Simulation summary

lonsdaleite silicon | GW (G0W0 from PBE) | calculated smallest direct gap: 1.635 eV [lab value: Si (phase not stated): smallest direct gap 3.45 eV (5 K, at Γ point)]
rock-salt SrTe (Fm-3m) | GW (G0W0 from PBE) | calculated smallest direct gap: 3.648 eV [lab value: smallest direct gap 3.6 eV (optical spectroscopy)]
2H-silicon carbide, -2.4% uniaxial strain along [0001] | revPBE | calculated smallest direct gap: 3.755 eV [lab value: unstrained SiC (cubic, F-43m): smallest direct gap 6.0 eV (300 K)]
Zn2SeTe (P-4m2, no. 115), at 2 GPa | AM05 | calculated smallest direct gap: 1.079 eV [lab value: ZnSe0.5Te0.5 (alloy, F-43m) at ambient pressure: band gap 2.12 eV]
rock-salt calcium sulfide | PBE | calculated smallest direct gap: 3.114 eV [lab value: smallest direct gap 5.34 eV (NaCl structure, 2 K, at X)]
InAlPAs (Pmm2, no. 25), -1% biaxial strain in the (001) plane | HSE06@PBE | calculated smallest direct gap: 1.851 eV
AlBN2 (P3m1) | GW (G0W0 from PBE) | calculated smallest direct gap: 6.477 eV
LaOCl (lanthanum oxychloride) (P4/nmm, no. 129), at 1.5 GPa | HSE06@PBE | calculated smallest direct gap: 6.082 eV
GaB2N2P (I-4m2), +3.6% biaxial strain in the (001) plane | GW (G0W0 from PBEsol) | calculated smallest direct gap: 1.941 eV
dolomite CaMgC2O6 | HSE06@PBE | calculated smallest direct gap: 7.728 eV
ScAlN2 (P-4m2), on the lattice of GaAlN2 | HSE06 | calculated smallest direct gap: 4.237 eV
hexagonal lanthanum chloride, -3% biaxial strain in the (0001) plane | HSE06 | calculated smallest direct gap: 5.936 eV [lab value: unstrained LaCl3 (P63/m): optical gap 6.53 eV (10 K, luminescence excitation spectrum)]
B1 magnesium oxide, +2% biaxial strain in the (111) plane, other dimensions held | PBE | calculated smallest direct gap: 4.274 eV [lab value: unstrained MgO (rock-salt, Fm-3m): band gap 8.0 eV (approximate value)]
B3 beryllium telluride, at 2 GPa | GW (G0W0 from LDA) | calculated smallest direct gap: 4.632 eV [lab value: BeTe (F-43m) at ambient pressure: smallest direct gap 4.1 eV (298 K)]
hexagonal LiO (P63/mmc), +3% biaxial strain in the (11-20) plane, other dimensions held | HSE06@PBE | calculated smallest direct gap: 4.256 eV [lab value: unstrained LiO (P63/mmc): optical gap 3.0 eV (powder, 295 K, UV/Vis diffuse reflectance)]
Si2GeSn (P-4m2, no. 115) | PBE (remark: doubtful: the gap is so narrow that the bands may be crossed or inverted) | calculated smallest direct gap: 0.183 eV